Calculated properties

## SrCaF4 (P4/mmm)
hybrid DFT (HSE06) results
calculated largest gap near EF: 9.146 eV
calculated HOMO-LUMO energy gap ΔEHL: 9.146 eV

## scandium aluminate (R3c), substitutional Zr on the Sc site, Zr doping level: 25%
hybrid DFT (HSE06) results
calculated largest gap near EF: 5.907 eV
calculated HOMO-LUMO energy gap ΔEHL: 0.000 eV
cell spin magnetic moment: 1 μ_B
largest single-site spin moment (m_max): 0.557 μ_B

## Au2O3 (Fdd2)
TPSS results
calculated largest gap near EF: 1.127 eV
calculated HOMO-LUMO energy gap ΔEHL: 1.127 eV

## In4Se3S (P3m1)
PBE0@PBE results
calculated largest gap near EF: 1.662 eV
calculated HOMO-LUMO energy gap ΔEHL: 1.662 eV

## GeSnO4 (Cmmm), substitutional N on the O site (next to 2 Ge and 1 Sn), site fraction 1/16
HSE06@PBE results
calculated largest gap near EF: 2.802 eV
calculated HOMO-LUMO energy gap ΔEHL: 2.802 eV
cell spin magnetic moment: 1 μ_B
largest single-site spin moment (m_max): 0.314 μ_B

## CaZnF4 (C2/c)
PBE0@PBE results
calculated largest gap near EF: 8.594 eV
calculated HOMO-LUMO energy gap ΔEHL: 8.594 eV

## SiSSe, freestanding sheet
hybrid DFT (HSE06) results
calculated largest gap near EF: 1.433 eV
calculated HOMO-LUMO energy gap ΔEHL: 1.433 eV

## Sr4Se3S (Pm-3m)
DFT (r2SCAN) results
calculated largest gap near EF: 2.707 eV
calculated HOMO-LUMO energy gap ΔEHL: 2.707 eV

## Mg2STe (Cm), at a (11-20) biaxial strain of +2.4%, indices referred to the ordered structure's axes
PBE0@PBE results
calculated largest gap near EF: 2.725 eV
calculated HOMO-LUMO energy gap ΔEHL: 2.725 eV

## Cs4Au6S5 (P31m), Ba substituting for Cs (15-fold site), 12.5% Ba
DFT (r2SCAN) results
calculated largest gap near EF: 2.530 eV
calculated HOMO-LUMO energy gap ΔEHL: 0.000 eV

## WMoSeTe3 (P3m1), substitutional Cl on the Se site, site fraction 1/4
optB88-vdW results
remark: doubtful
calculated largest gap near EF: 0.424 eV

## rhombohedral BTO, substitutional Ta on the Ti site, site fraction 1/7
RPBE results
calculated largest gap near EF: 2.056 eV
calculated HOMO-LUMO energy gap ΔEHL: 0.000 eV
measured: BaTiO3 (P4mm): band gap 3.3 eV (n-type)

## AsSbSTe2, sheet, under +1.5% of biaxial strain in its plane
DFT (PBEsol) results
calculated largest gap near EF: 0.811 eV
calculated HOMO-LUMO energy gap ΔEHL: 0.811 eV

## Ti3SnS8, substitutional Bi on the Ti site in a sheet, site fraction 1/9
r²SCAN+rVV10 results
calculated largest gap near EF: 0.386 eV
calculated HOMO-LUMO energy gap ΔEHL: 0.000 eV

## Sr2ZnN2 (I4/mmm)
DFT (PBE) results
calculated largest gap near EF: 0.804 eV
calculated HOMO-LUMO energy gap ΔEHL: 0.804 eV

## ScCuS2 (P3m1)
PW91 results
calculated largest gap near EF: 0.884 eV
calculated HOMO-LUMO energy gap ΔEHL: 0.884 eV
measured: band gap 1.8 eV (optical absorption)

## alpha-germanium monotelluride, at a (0001) biaxial strain of +1.6%
AM05 results
calculated largest gap near EF: 0.473 eV
calculated HOMO-LUMO energy gap ΔEHL: 0.473 eV
measured: unstrained GeTe (R3m): optical gap 0.5 eV

## titanium orthosilicate (F-43m), neutral interstitial Ti, 24 atoms/cell
DFT (r2SCAN) results
calculated largest gap near EF: 3.149 eV
calculated HOMO-LUMO energy gap ΔEHL: 0.255 eV

## Ga2AlSb3 (Cm), neutral Ga-on-Al antisite, 30-atom cell
HSE06@PBE results
calculated largest gap near EF: 1.099 eV
calculated HOMO-LUMO energy gap ΔEHL: 1.099 eV

## magnesium metasilicate (C2/m)
HSE06@PBE results
calculated largest gap near EF: 6.563 eV
calculated HOMO-LUMO energy gap ΔEHL: 6.563 eV
measured: MgSiO3 (enstatite, Pbca): band gap 8.8 eV (300 K, normal-incidence specular reflectance)

## CdHgS2 (P-4m2), Ga substituting for Cd, 1 in 8
revPBE+D3(BJ) results
calculated largest gap near EF: 0.312 eV
calculated HOMO-LUMO energy gap ΔEHL: 0.000 eV

## BaAlBO3F2 (P-62c)
hybrid DFT (HSE06) results
calculated largest gap near EF: 8.336 eV
calculated HOMO-LUMO energy gap ΔEHL: 8.336 eV
measured: optical gap 7.52 eV (UV absorption edge)

## GaAl4Sb5 (Cm), neutral Sb-on-Al antisite (site 2 of 2), 50 atoms/cell
HSE03 results
remark: doubtful
calculated largest gap near EF: 0.729 eV
calculated HOMO-LUMO energy gap ΔEHL: 0.729 eV
measured: Al0.8Ga0.2Sb (alloy, F-43m): band gap 1.49 eV (300 K, cast ingot, p-type 8.6e17 to 2.8e18 cm-3, optical)

## Y2Te2Se, freestanding sheet
HSE03 results
calculated largest gap near EF: 1.320 eV
calculated HOMO-LUMO energy gap ΔEHL: 1.320 eV

## ReSSe (P-1)
LDA (VWN) results
calculated largest gap near EF: 1.050 eV
calculated HOMO-LUMO energy gap ΔEHL: 1.050 eV
measured: ReSSe (alloy, P-1): optical gap 1.39 eV (exciton peak in optical absorption)

## InGa2Al3N6 (P3m1), neutral Ga-on-Al antisite (site 1 of 3), 36-atom cell
HSE06@PBE results
calculated largest gap near EF: 2.366 eV
calculated HOMO-LUMO energy gap ΔEHL: 2.366 eV

## aluminum nitride (R-3m), at a (111) biaxial strain of +0.8%
vdW-DF results
calculated largest gap near EF: 4.492 eV
calculated HOMO-LUMO energy gap ΔEHL: 4.492 eV
measured: unstrained AlN (wurtzite, P63mc): band gap 6.2 eV (298 K)

## tellurium monoiodide, freestanding sheet
HSE03 results
calculated largest gap near EF: 1.428 eV
calculated HOMO-LUMO energy gap ΔEHL: 1.428 eV

## InAlO3 (R32), neutral O vacancy (next to 2 Al), 40 atoms/cell
WC results
calculated largest gap near EF: 1.492 eV
calculated HOMO-LUMO energy gap ΔEHL: 1.492 eV

## SnO2 (P3221), neutral O vacancy, 27-atom cell
DFT (PBE) results
calculated largest gap near EF: 2.112 eV
calculated HOMO-LUMO energy gap ΔEHL: 2.112 eV
measured: undoped SnO2 (rutile, P42/mnm): band gap 3.7 eV (0 K)

## In3P2As (P3m1)
hybrid DFT (HSE06) results
calculated largest gap near EF: 1.048 eV
calculated HOMO-LUMO energy gap ΔEHL: 1.048 eV

## monoclinic hafnia, neutral Hf vacancy, 24 atoms/cell
PBE0 results
calculated largest gap near EF: 3.309 eV
calculated HOMO-LUMO energy gap ΔEHL: 0.000 eV
cell spin magnetic moment: 4 μ_B
largest single-site spin moment (m_max): 0.772 μ_B
measured: undoped HfO2 (P21/c): band gap 5.9 eV